Simulation summary

Ti3Pt2CuAl6 (space group Imm2) / DFT-LDA / formation energy: -0.63 eV/atom
bcc Fe (space group Im-3m) / r²SCAN / bulk modulus: 180 GPa [observed: bulk modulus = 168 GPa (α, 300 K)]
tetragonal PbTiO3 (space group P4mm), [001] axis strained uniaxially by +3% / RPBE / calculated band gap: 1.78 eV
4H-ZnS (space group P63mc), -1.5% biaxial strain in the (0001) plane / PET-MAD-S 1.6+D3(BJ) (machine-learned potential) / energy relative to the unstrained cell: 4.300 meV/atom / mean in-plane stress, positive in tension: -2.431 GPa
K2BaGeO4 (space group I-4) / GGA-PBEsol (remark: without LO-TO splitting) / highest zone-center phonon: 698 cm-1
FeSi-type RuGe / MACE-MPA-0 (machine-learned potential) / volume: 14.6 Å³/atom
MoFeCdAl9 (space group P-6m2) / PET-OMat-S (machine-learned potential) / volume: 16.8 Å³/atom
As2Te (space group P4/nmm) / DFT-LDA / formation energy: 0.06 eV/atom
HfSSe (space group P3m1) / HSE / calculated smallest direct gap: 2.382 eV
MgZn3O4 (space group P3m1), +1.6% uniaxial strain along [1-100] / DFT-LDA / lattice constant a: 3.246 Å / lattice constant c: 10.20 Å / density: 5.136 g/cm³ / mean distance to the nearest neighbour: 1.953 Å / shortest distance from O to its first shell of neighbours: 1.944 Å / longest distance from O to its first shell of neighbours: 1.966 Å
Zr3N2O3 (space group Cmc21), (001)-plane biaxial strain: +2.25% / GGA-PBEsol / energy relative to the unstrained cell: 15.73 meV/atom / mean in-plane stress, positive in tension: 7.802 GPa
Nb2MoN3 (space group P-6m2), [1-100] axis strained uniaxially by -3% / r²SCAN / mean transverse strain: 0.790 %
BaHfTi2O7 (space group Imma), pressurized to 12 GPa / HSE / calculated band gap: 4.22 eV
CrSb (space group P63/mmc), keeping the CrAs lattice / r²SCAN / density of states within about 0.2 eV of the Fermi level: 0.442 states/eV per atom / spin polarisation near the Fermi level: 11.61 % / largest spin moment on one atom: 2.485 μB [observed: unstrained CrSb (hexagonal, P63/mmc): ordered moment = 2.7 μB (for Cr, neutron diffraction)]
CuAl5 (space group Pmmn) / r²SCAN / volume: 15.1 Å³/atom
Al2PSb (space group P-4m2), shear strain of +3.6% between the [110] and [001] directions / PET-OMAD-S (machine-learned potential) / energy relative to the unstrained cell: 4.115 meV/atom / shear stress: 1.498 GPa
Hf3ZrS5Se3 (space group Pm), [100] axis strained uniaxially by +4.5% / GLLB-SC / electron effective mass: 0.55 m_e
TaNbC2 (space group P-6), keeping the TaNbN2 lattice / RPBE / density of states within about 0.4 eV of the Fermi level: 0.579 states/eV per atom
CuS (space group P42/mmc), -1.5% uniaxial strain along [110] / PW91 / calculated band gap: 0.00 eV
PtSn4 (space group Ccce), under biaxial strain of +1.5% in the (001) plane, other dimensions fixed / GGA-PBEsol / density of states within about 0.2 eV of the Fermi level: 0.341 states/eV per atom / mean in-plane stress, positive in tension: 2.295 GPa
CuAlO2 (space group R3m) / revPBE+U / volume: 12.0 Å³/atom [observed: CuAlO2 (R-3m): volume = 10.04 Å³/atom (diffraction)]
Sr2TiMnO6 (space group Fm-3m) / GGA-PBE (remark: not the ground state) / magnetic moment: 0.30 μB/atom
Ti3Co3Ge2Si (space group P-62m) / GGA-PBE / density of states at the Fermi level: 0.943 states/eV per atom / largest spin moment on one atom: 0.000 μB
NaSr2O6Br (space group Fm-3m), keeping the NaSr2O6I lattice / GGA-PBE / electron effective mass: 0.47 m_e
spinel Y2CdS4 (space group Fd-3m), at 1 GPa / DFT-LDA / volume: 23.7 Å³/atom
V2PBr (space group Amm2) / DFT-LDA / magnetic moment: 0.00 μB/atom
YGa2N3 (space group P-3m1) / WC / calculated smallest direct gap: 1.410 eV
Cu2AlSb (space group Pmn21), on the lattice of Ni2AlSb / r2SCAN+rVV10 / density of states within about 0.2 eV of the Fermi level: 0.338 states/eV per atom
Hf3Si3N8 (space group C2) / MACE-MPA-0 (machine-learned potential) (remark: without LO-TO splitting) / highest zone-center phonon: 856 cm-1
HgZn3SeSTe2 (space group Cm) / GGA-PBE / electron effective mass: 0.05 m_e
Ag2MnGe2O6 (space group Fdd2) / PBE+U / magnetic moment: 0.46 μB/atom
InGa6AlN8 (space group P-42m), (001)-plane biaxial strain: -1.2% / GGA-PBE / calculated band gap: 1.43 eV